a-ZrO2/BiW interface | r2SCAN (remark: a learned potential made the glass) | work function of the parted electrode 4.01 eV | unrelaxed work of separation 0.213 J/m²
Pnma SrCaSn(100) covered by P4/mmm CoPt(101) | r2SCAN+rVV10 with HSE06 band edges (remark: this method failed a lab check: a barrier's change between two metals on one substrate) | electron barrier 0.178 eV | hole barrier 0.442 eV
I4/mcm Ni2B(110) on Fm-3m TiN(100) | r2SCAN+rVV10 | work of separation 2.83 J/m² | shortest distance across 1.96 Å | contact potential 1.93 eV
I-4 ZnAl2Te4(100) on Pm-3m BaSnO3(100) | r2SCAN+rVV10 with HSE06 band edges | valence offset (film less substrate) 0.131 eV | conduction offset (film less substrate) -0.257 eV
Fm-3m Au(100) on Fm-3m ThSe(100) | r2SCAN+rVV10 | work of separation 2.39 J/m² | shortest distance across 3.02 Å | contact potential 2.57 eV
P6/mmm YCu5(0001) on Cmcm HfSi2(010) | r2SCAN+rVV10 | work of separation 3.61 J/m² | shortest distance across 2.35 Å | contact potential -1.30 eV
F-43m ZnSe(110) on I4_1/a SrMoO4(001), lattice match 2 | r2SCAN+rVV10 with HSE06 band edges | valence offset (film less substrate) 2.84 eV | conduction offset (film less substrate) 0.000855 eV
P6_3mc CdS(10-10) on I4/mmm Ba2HfS4(001), lattice match 2 | r2SCAN+rVV10 | work of separation 0.533 J/m² | shortest distance across 2.53 Å | interface dipole 1.21 eV
P3_221 SiO2(10-10) on F-43m BeTe(110) | r2SCAN+rVV10 with HSE06 band edges | valence offset (film less substrate) -4.07 eV | conduction offset (film less substrate) 1.41 eV
MoTe2 on ZrSeS | r2SCAN+rVV10 | binding energy 15.7 meV/Å² | spacing 3.55 Å | interface dipole -0.194 eV
Ir(111)/BaO-terminated BaZrO3(001) | r2SCAN+rVV10 (remark: this method failed a lab check: a work of adhesion's change between two substrates) | work of separation 0.860 J/m² | work of adhesion (at most twice the metal's surface energy) 0.861 J/m² | contact angle 135 degrees
C2/m Nb6C5(11-1) on Cmcm BaPdS2(110) | r2SCAN+rVV10 (remark: this method failed a lab check: work of separation) | work of separation 2.42 J/m²
PtS2 on ZrS3 | r2SCAN+rVV10 | binding energy 16.1 meV/Å² | spacing 3.34 Å | interface dipole 0.0868 eV
Ni(001)/corundum-type Al2O3(0001) | r2SCAN+rVV10 (remark: this method failed a lab check: a work of adhesion's change between two substrates) | work of separation 1.73 J/m² | work of adhesion (at most twice the metal's surface energy) 1.73 J/m² | contact angle 114 degrees [measured: Ni on Al2O3: work of adhesion = 0.518 J/m² (polycrystal, solid metal, sintered at 1400 C in Ar)]
P2_1/m V2O5(001) on Pnnm FeP2(010) | r2SCAN+rVV10 | work of separation 1.00 J/m² | shortest distance across 1.54 Å | interface dipole 1.85 eV
Fm-3m LaN(100) on Fm-3m SrO(100) | r2SCAN+rVV10 with HSE06 band edges | valence offset (film less substrate) 2.76 eV | conduction offset (film less substrate) -1.37 eV
Pca21 CoAsS(010) on R-3m LaCuO2(01-12) | r2SCAN+rVV10 with HSE06 band edges | valence offset (film less substrate) 0.323 eV | conduction offset (film less substrate) -1.71 eV
Pnnm CaCl2(100) on I-42d CuInSe2(101) | r2SCAN+rVV10 with HSE06 band edges | valence offset (film less substrate) -2.91 eV | conduction offset (film less substrate) 3.40 eV
Fm-3m Au(100) on Cmce BaSiN2(010), fit 2 | r2SCAN+rVV10 (remark: this method failed a lab check: work of separation) | work of separation 0.904 J/m²
C15b ZrNi5 | r2SCAN | formation energy -0.30 eV per atom [measured: formation enthalpy = -209.9 kJ/mol (powder, calorimetry)]
C2/c CaGa4O7(110) on P-3m1 Ge2As2Te5(0001) | r2SCAN+rVV10 | work of separation 0.540 J/m² | shortest distance across 2.57 Å | interface dipole 0.603 eV
Cmc2_1 Ag2GeS3(010) on P6_3/mmc MoSe2(0001) | r2SCAN+rVV10 with HSE06 band edges | valence offset (film less substrate) -0.698 eV | conduction offset (film less substrate) -0.479 eV
P-3m1 Ag2F(10-10) on P6_3/mmc Ru(10-10) | r2SCAN+rVV10 | work of separation 2.29 J/m² | shortest distance across 2.05 Å | contact potential 0.201 eV
Im-3m Ta(111) on C2/m Ga4GeO8(20-1) | r2SCAN+rVV10 with HSE06 band edges (remark: this method failed a lab check: a barrier's change between two metals on one substrate) | electron barrier 0.169 eV | hole barrier 4.08 eV
β-(Al0.625Ga0.375)2O3/β-Ga2O3 heterojunction grown on β-AlGaO3(010) | a dielectric-dependent hybrid+SOC (remark: this method failed a lab check: barrier for holes) | hole barrier from the first layer into the second -0.0816 eV
P4mm BaTiO3(100) on Cmc21 Cs2S3(010) | r2SCAN+rVV10 | work of separation 0.719 J/m² | shortest distance across 2.64 Å | interface dipole 2.60 eV
Im-3m Cr(110) on I-42d AgGaSe2(101) | r2SCAN+rVV10 (remark: this method failed a lab check: work of separation) | work of separation 2.11 J/m²
stack of two TaPtTe5 monolayers | r2SCAN+rVV10 (remark: this method failed a lab check: work of separation) | work of separation 0.317 J/m²
Im-3m Nb(110) on P-3m1 SrZn2As2(10-11), fit 3 | r2SCAN+rVV10 (remark: this method failed a lab check: work of separation) | work of separation 1.75 J/m²
P6/mmm BaAg5(0001) on P63/mmc Ru(0001) | r2SCAN+rVV10 | work of separation 2.74 J/m² | shortest distance across 2.63 Å | contact potential -0.924 eV
Cu(111) on Li2O(111) (antifluorite structure) | r2SCAN+rVV10 | spacing 2.51 Å
NiSi2 on Si(111) | r2SCAN with HSE06 band edges | electron barrier 0.608 eV | hole barrier 0.511 eV [measured: NiSi2 on Si: Schottky barrier for electrons = 0.65 eV (film, (111) face, n-type, epitaxial type A interface), Schottky barrier for holes = 0.47 eV (single crystal, film, (111) face, p-type, epitaxial type A NiSi2, I-V)]